- AgF5Mg2 (Cmcm), +2% biaxial strain in the (001) plane, other dimensions held: r²SCAN calculated band-gap energy 2.80 eV
- RaSb2O6 (P-31m): mBJ calculated band-gap energy 4.77 eV
- Al5As4In2Sb3 (R3m), -0.75% uniaxial strain along [0001]: HSE calculated band-gap energy 0.38 eV
- In4Al2NAs5 (P3m1), -1% biaxial strain in the (0001) plane: HSE calculated band-gap energy 0.00 eV
- I2PdTe (P2_1/m), +1.5% shear strain between [100] and [010]: r2SCAN+D3(BJ) (remark: doubtful: this method may have relaxed the cell to another structure than the given one) calculated band-gap energy 0.00 eV
- zeta-C3Ta4: GGA-PBEsol calculated band-gap energy 0.00 eV
- BCdH5 (C2/c), -1.5% biaxial strain in the (001) plane, other dimensions held: HSE calculated band-gap energy 3.54 eV
- ordered PbMg2S0.5Se2.5 (P3m1), on the lattice of Pb2Cd4SSe5: GGA-PBEsol calculated band-gap energy 1.12 eV
- skippenite (Bi2Se2Te) (R-3m), +1.2% uniaxial strain along [0001]: HSEsol calculated band-gap energy 1.34 eV; vs measured: unstrained Bi2Se2Te (alloy, R-3m): band gap 0.25 eV (ARPES at 10-80 K)
- Pt3W (P4/mmm): PBEsol+SOC calculated band-gap energy 0.00 eV
- TeV (Cmcm): GGA-PBEsol calculated band-gap energy 0.00 eV
- CFe2LaSi2Y (Cm), -1.2% uniaxial strain along [010]: HSE03 calculated band-gap energy 0.00 eV
- C12H14N2O2Te4 (P2_1/c): DSH+SOC calculated band-gap energy 1.95 eV
- Al4SiC4 (P63mc), at 3 GPa: B1WC calculated band-gap energy 2.05 eV; vs measured: Al4SiC4 (hexagonal wurtzite-type Al4SiC4, P63mc) at ambient pressure: band gap 2.5 eV (phase modulated spectroscopic ellipsometry)
- Li10P2S12Si (P4_2mc): HSE12s calculated band-gap energy 3.55 eV
- PdY2Zn (P4/mmm): GGA-PBEsol calculated band-gap energy 0.00 eV
- Cl4H2Sn2 (P2_1/c): evGW0@r2SCAN calculated band-gap energy 5.89 eV
- AgNa2S6Tl3 (C2/m), +1.5% biaxial strain in the (001) plane: HSE calculated band-gap energy 0.95 eV
- ordered K2Cd0.5Zn0.5Sn (C2/m), C2/m order with 33% unlike pairs: HSE calculated band-gap energy 0.45 eV
- Sn3Ge3Cl16 (P1), +3% uniaxial strain along [100]: rVV10 calculated band-gap energy 1.28 eV
- Ba3CdO4 (Cmmm), on the lattice of Ba3SrO4: revM11 calculated band-gap energy 7.79 eV
- Sb2InSn (Cmmm): HSE calculated band-gap energy 0.00 eV
- Ba6Au3Sb2As (C2/m), Immm order: HSE (remark: doubtful: the k-points may have missed a band edge, or a crossing of bands) calculated band-gap energy 0.94 eV
- Pt3Se4 (R-3m), at 1 GPa: MGGAC calculated band-gap energy 0.00 eV
- ordered Al2Te0.75Se0.25 (Amm2): GGA-PBEsol calculated band-gap energy 0.00 eV
- B2Mn4TaTi (Amm2), +1.6% uniaxial strain along [100]: r²SCAN (remark: doubtful) calculated band-gap energy 0.00 eV
- IrNi3Si2 (P-6m2): HSE calculated band-gap energy 0.00 eV
- OSeTi (P3_1), on the lattice of GeSeO: DD-r2SCANH calculated band-gap energy 2.21 eV
- AlInO6W (P-31c), -2.4% biaxial strain in the (11-20) plane: HSE calculated band-gap energy 4.08 eV
- Pb2HfSnO6 (Fm-3m): HSE calculated band-gap energy 3.71 eV
- F6Re (R-3), at 2 GPa: HSE06+D3(BJ) calculated band-gap energy 1.78 eV
- BaNb3O8 (C2/m): BEEF-vdW calculated band-gap energy 0.00 eV